Computed values

compound; space group; system; observed; functional; remark; result
hcp Rh; P63/mmc; at 4 GPa; Rh (Fm-3m) at ambient pressure: volume 13.75 Å³/atom (diffraction); GGA-PBEsol; -; volume 13.4 Å^3/atom
Eu2AgMg; Amm2, no. 38; -; -; SevenNet-l3i5 (machine-learned potential); doubtful: it relaxed to a cell whose proportions differ from the given one's by over 8%; frequency of the lowest Γ-point optical mode (negative values denote imaginary frequencies) 55.57 1/cm
molybdenum (Mo); -; +1.5% uniaxial strain along [001]; unstrained Mo (Im-3m): volume 15.59 Å³/atom (diffraction); AM05; -; volume 15.4 Å^3/atom
KLi2PO3S; Cm, no. 8; -; -; SevenNet-l3i5 (machine-learned potential); -; frequency of the lowest Γ-point optical mode (negative values denote imaginary frequencies) 52.56 1/cm
K2ScSbTe3S; Pm, no. 6; -1.2% uniaxial strain along [001]; -; GGA-PBEsol; -; ε(0) 21.6
Ru2NiAl3; P-3m1, no. 164; +4.5% biaxial strain in the (0001) plane, other dimensions held; -; rSCAN; -; computed band gap Eg 0.00 eV
HgZn3Se3Te; P3m1, no. 156; -; -; Stillinger-Weber (force field); -; volume 25.2 Å^3/atom
Mo2RhAg; Pmmm; on the lattice of Mo2RhNi; -; PET-OMat-S (machine-learned potential); -; frequency of the lowest Γ-point optical mode (negative values denote imaginary frequencies) 131.8 1/cm
CaScAu2Ga2; P-3m1, no. 164; -; -; r²SCAN; -; volume 20.1 Å^3/atom
Mg2Ni4AsP3; Amm2; +3.6% shear strain between [100] and [001]; -; v2-sregTM; -; density of electronic states g(E) within roughly 0.2 eV on either side of the Fermi level 0.436 states/eV per atom
AgSr2LaSe4; P2/m, no. 10; -; -; r²SCAN; -; "mean clamped-ion dielectric constant 5.902; orientationally averaged refractive index in the long-wavelength limit 2.429"
W3Ru; Immm, no. 71; -; -; HSE; -; frequency of the lowest Γ-point optical mode (negative values denote imaginary frequencies) 108.2 1/cm
Rb2Ag2TiSe4; C222, no. 21; -; -; optB88-vdW; -; volume 29.4 Å^3/atom
NaLi2Se8S; Imm2, no. 44; -; -; MACE-MPA-0 (machine-learned potential); doubtful: it relaxed to a cell whose proportions differ from the given one's by over 8%; volume 25.4 Å^3/atom
Ba2Cd2Au4ZnHg; C222, no. 21; -; -; HSE; -; formation energy per atom -0.49 eV/atom
Hf2Au3Ag; P4mm, no. 99; -; -; DFT-LDA; -; density of electronic states g(E) within roughly 0.2 eV on either side of the Fermi level 0.493 states/eV per atom
Pb3CdSn2Te6; Amm2, no. 38; -; -; PET-OMAD-S (machine-learned potential); without LO-TO splitting; highest-frequency Γ mode without LO–TO splitting 113 1/cm
InAl3P2Sb2; P3m1, no. 156; -; -; GGA-PBEsol; -; volume 25.9 Å^3/atom
chalcopyrite magnesium germanium diphosphide; -; at 1.5 GPa; MgGeP2 (sphalerite, F-43m) at ambient pressure: band gap 2.0 eV; HSE; -; computed direct gap Eg,dir 2.046 eV
Hf2NbGe; P4/mmm, no. 123; -; -; HSE; -; volume 19.0 Å^3/atom
Ti2MoNi; P4/mmm; -; -; EAM (force field); -; "isotropic shear modulus μ (Hill approximation) 59.97 GPa; Young's modulus E in the Hill approximation 157.4 GPa; c11 199.7 GPa; c12 112.6 GPa; c13 117.7 GPa; c33 165.0 GPa"
Ra2SrHf2O7; I4/mmm, no. 139; -; -; HSE; -; computed direct gap Eg,dir 5.269 eV
nickel tungsten oxide (NiWO4); P2/c, no. 13; +0.75% biaxial strain in the (010) plane; -; LDA+U; not the ground state; total magnetic moment per atom 0.33 μB per atom
Hf3Pt2SSe9; P3m1, no. 156; +1% uniaxial strain along [1-100]; -; optB88-vdW; -; computed band gap Eg 0.27 eV